First-principles data

FrLuS2 (space group P63/mmc) by DFT-PBEsol -> hole mass (harmonic mean over directions) 0.512 m_e, shear modulus (Hill average) 28.79 GPa, Young's modulus (Hill average) 71.88 GPa, elastic constant C11 84.22 GPa, elastic constant C12 27.33 GPa
LiBiTe2 (space group R-3m, #166) by DFT-PBEsol -> lowest optical phonon at the zone centre (negative if imaginary) 65.90 cm⁻¹
ordered Cd0.25Hg0.25Zn0.5Se (space group P-42m, #111), [110]–[001] shear strain: +3% by DD-r2SCANH -> theoretical band gap 1.49 eV
Hf2TaVC4 (space group Cmmm, #65) by DFT (r2SCAN) -> density of states within about 0.2 eV of the Fermi level 0.398 states/eV per atom
W5Cu (space group P4/mmm) by DFT-PBEsol -> formation energy 0.20 eV/atom
ordered WSe1.5Te0.5 (space group P3m1, #156) by rVV10 -> lowest optical phonon at the zone centre (negative if imaginary) 20.88 cm⁻¹
ZnTe, [001]–[110] shear strain: +4.5% by DFT (LDA) -> theoretical band gap 1.12 eV; vs experimental value: unstrained ZnTe (F-43m): band gap = 2.26 eV
ZrAuZnSn (space group Pmmm, #47) by DFT (r2SCAN) -> lattice constant a 4.132 Å, lattice constant b 4.210 Å, lattice constant c 4.357 Å, density 10.35 g/cm³, mean distance to the nearest neighbour 2.950 Å